Ga5AlN6 (space group P31m, no. 157) was studied in DFT (PBE), where its effective mass of electrons equals 0.19 m₀. Within DFT (PBE), SrMgOS (space group R3m) (at 4 GPa) is found to have a unit-cell edge length a of 3.645 Å, a unit cell dimension c of 17.85 Å, a D_calc of 3.880 g/cm3, a mean distance to the closest neighbouring atom of 2.477 Å, a shortest Sr nearest-neighbour distance of 2.489 Å and a longest Sr–neighbour distance in the first coordination sphere of 2.489 Å. Within DFT (PBEsol), CaPd2P2 (space group I4/mmm, no. 139) (+2% biaxial strain in the (001) plane) is found to have a V/N of 16.6 Å^3/atom. Within DFT (PBE), GaAlN2 (space group P3m1, no. 156) (P3m1 order with 17% unlike pairs) is found to have a formation energy of -0.94 eV per atom. Within DFT (PBEsol), HfZrTi2S8 (space group P422, no. 89) (remark: without LO-TO splitting) is found to have a highest Γ-point phonon frequency of 392 1/cm. PtNiSi2 (space group Pmc21, no. 26) (+2.4% uniaxial strain along [010]) was studied in vdW-DF-cx, where its density of states within about 0.2 eV of the Fermi energy equals 0.284 states/eV per atom. Within DFT (PBE), Cu6TeSe5 (space group P3m1, no. 156) (+2% biaxial strain in the (0001) plane) is found to have a V/N of 21.7 Å^3/atom. Within DFT (PBEsol), GaAlNAs (space group P3m1) (-0.8% biaxial strain in the (0001) plane) is found to have a strain perpendicular to the (0001) plane of 0.394 %. Within mBJ, silver chromium diselenide (AgCrSe2) (space group R3m, no. 160) (spins alternating (0001) planes) is found to have a total magnetic moment per atom of 0.00 μ_B/atom. Measurements on AgCrSe2 (hexagonal delafossite-type, polar R3m) find a saturation moment per atom of 0.7 μB (single crystal, in a saturating field, pulsed-field magnetization). Within WC, InCrO3 (space group R3c, no. 161) (+2% biaxial strain in the (11-20) plane) is found to have a maximum local spin moment of 2.419 μ_B. In the lab, unstrained InCrO3 (Pnma) shows an ordered moment of 2.5 μB (for Cr, 1.5 K, neutron powder diffraction). CeZrNi4 (space group F-43m, no. 216) (-3% biaxial strain in the (001) plane) was studied in DFT (PBE), where its density of states within about 0.2 eV of the Fermi energy equals 1.437 states/eV per atom. Within PET-OMat-S (machine-learned potential), lithium tellurite (Li2TeO3) (space group Cc, no. 9) (-1% biaxial strain in the (100) plane) is found to have a strain-induced change in total energy of 0.587 meV/atom and a mean biaxial stress (tension positive) of -0.721 GPa. Within DFT (r2SCAN), InAl2Sb3 (space group Imm2, no. 44) (on the lattice of InGa2Sb3) is found to have a calculated minimum direct energy gap of 1.371 eV. Within SevenNet-l3i5 (machine-learned potential), NbTa3 (space group Cmmm, no. 65) is found to have an incompressibility of 190 GPa. Within PBE+D3, InAlAsBi (space group Pmm2, no. 25) is found to have a lowest zone-center optical phonon frequency (negative if imaginary) of 38.10 1/cm. Within MACE-MPA-0 (machine-learned potential), Ba2SrPBi (space group P4/mmm) is found to have a formation energy of -0.91 eV per atom. A sheet of SnGeTe2 was studied in hybrid DFT (HSE06) (remark: doubtful), where its ionization potential (IP) equals 4.05 eV. MgZnO2 (space group R3m) was studied in DFT (PBEsol) (remark: doubtful), where its hole effective mass mh* harmonically averaged over directions equals 0.702 m₀. Ta2SiGe (space group Pmm2, no. 25) was studied in DFT (PBE), where its density of states within about 0.2 eV of the Fermi energy equals 0.368 states/eV per atom, its mean Fermi speed equals 6.732 10⁵ m/s, its shear modulus (VRH average) equals 53.00 GPa, its E_Hill equals 144.3 GPa, its Poisson's ratio from the Hill-averaged bulk and shear moduli equals 0.361 and its longitudinal sound velocity vl (polycrystalline) equals 4.582 km s⁻¹. Within DFT (PBE), Hf3Si3N8 (space group P-6) is found to have a calculated minimum direct energy gap of 2.294 eV. Within RPBE, GaAlBi2 (space group P-4m2, no. 115) (+1% uniaxial strain along [001]) is found to have a calculated band gap Eg of 0.00 eV. wurtzite beryllium telluride (space group P63mc, no. 186) (-0.75% biaxial strain in the (0001) plane) was studied in HSEsol, where its calculated band gap Eg equals 2.88 eV. In the lab, unstrained BeTe (zincblende, F-43m) shows a band gap of 2.7 eV. Within DFT (PBE), a sheet of GeBiGaSe4 is found to have an ionization potential (IP) of 5.35 eV. calcite-type ScBO3 (space group R-3c) was studied in DFT (PBE), where its C33 equals 196.1 GPa, its C44 equals 72.95 GPa, its Poisson's ratio from the Hill-averaged bulk and shear moduli equals 0.288, its longitudinal sound velocity vl (polycrystalline) equals 8.870 km s⁻¹, its polycrystalline transverse sound velocity equals 4.837 km s⁻¹ and its Debye characteristic temperature from elastic data equals 739.2 K.